DFT results

ZnAl2O4 spinel (Fd-3m), +1% uniaxial strain along [110], other dimensions held / DD-r2SCANH / calculated bandgap 7.37 eV
ordered Cd₂Sn₀.₅Si₀.₅O₄ (P2/m), under 4.5 GPa / HSE06@PBE / calculated bandgap 2.34 eV
Fr3HCl2 (P-3m1) / HSEsol / calculated bandgap 3.54 eV
Ti₃TaC₂Ge₂ (Pmm2), -1.6% strain applied along the [001] axis / GGA-PBEsol / calculated bandgap 0.00 eV
X2-Y₂SiO₅ (C2/c), (001) in-plane biaxial strain of -1% / r2SCANh / calculated bandgap 6.34 eV; vs experiment: unstrained Y2SiO5 (C2/c): optical gap = 6.69 eV (8 K)
rubidium strontium zinc sulfide (Rb₂SrZn₂S₄) (C2/m), constrained to the Cs₂SrZn₂S₄ lattice / vdW-DF2 / calculated bandgap 1.65 eV
rubidium silver gold sulfide (RbAg₂AuS₂) (C2/c) / r2SCANh / calculated bandgap 2.74 eV
scandium rhodium silicide (ScRhSi) (Pnma) / LDA / calculated bandgap 0.00 eV
magnesium platinum oxide (MgPtO₃) (P6₃22) / M06-HF / calculated bandgap 10.66 eV
GeBi₂Sb₂Te₇ (P3m1) / PBE0@PBE / calculated bandgap 1.16 eV
lanthanum nickel germanide (LaNiGe) (P6₃/mmc) / PBEsol+SOC / calculated bandgap 0.00 eV
Ga₂Cu₄AgLiS₈ (Amm2) / r²SCAN / calculated bandgap 0.00 eV
Al₃Se₂S (P3m1) / rev-vdW-DF2 / calculated bandgap 1.20 eV
intermetallic Hf₃Nb₃Pt₂ (Pmm2) / GGA-PBEsol / calculated bandgap 0.00 eV
intermetallic Fe₃Pd₅ (P4/mmm), -2.4% strain applied along the [100] axis / LDA / calculated bandgap 0.00 eV
ordered Hg₀.₅Zn₀.₅S₀.₅Se₀.₅ (R3m), (0001) in-plane biaxial strain of +3% / PBE0 / calculated bandgap 1.48 eV